Computed values

VMoCl$_6$ [R$\bar{3}$, rhombohedral] by r²SCAN+U -> density 3.35 g/cm³
SmRhIn2 [Cmcm] by r²SCAN -> volume 22.2 Å³ per atom [lab value: volume = 21.79 Å³/atom (diffraction)]
BaMgTiO$_4$ [P6$_3$, hexagonal] by r²SCAN -> volume 16.5 Å³ per atom
NiMnF$_4$ [C2/m, monoclinic] by r²SCAN+U -> volume 11.2 Å³ per atom
CaLaAg$_2$ [Fm$\bar{3}$m, cubic] by r²SCAN -> net magnetic moment 0.00 μB per atom
W$_2$Ni$_3$Si [R$\bar{3}$m, rhombohedral] by r²SCAN -> density 13.18 g/cm³, energy above competing phases -19 meV/atom, cohesive energy 6.07 eV/atom, states at Fermi level 0.56 per eV per atom
cubic Ag$_2$MoO$_4$, gap: HSE06, wavelength: 589, thickness: 500 by an independent-particle absorption spectrum (r²SCAN+rVV10, shifted to HSE06's gap) -> theoretical height of the onset of absorption above the band gap 0.47 eV, spread of the onset of absorption between polarisations 0.00 eV, absorption coefficient at 589 nm 0.00 per μm, limiting solar efficiency of a film 500 nm thick 0.0 %, Abbe number 19.9
ZrCl2 [C2/m] by a learned potential, which relaxed it where DFT didn't -> volume, as a learned potential alone relaxes it 21.68 Å³ per atom, formation energy, as a learned potential alone relaxes it -1.803 eV per atom, energy above rivals, as a learned potential alone relaxes it 125 meV per atom
Mn$_2$Hg$_{15}$O$_3$ [C2/m, monoclinic] by r²SCAN -> formation energy -0.47 eV per atom
SrAg$_2$Si$_2$ [I4/mmm, tetragonal] by r²SCAN -> net magnetic moment 0.00 μB per atom
K$_2$CuMnF$_6$ [Fmmm, orthorhombic] by r²SCAN+U -> net magnetic moment 0.00 μB per atom
ScSbO$_4$ [I$\bar{4}$m2, tetragonal] by r²SCAN -> density 4.80 g/cm³, energy above competing phases 46 meV/atom, cohesive energy 5.50 eV/atom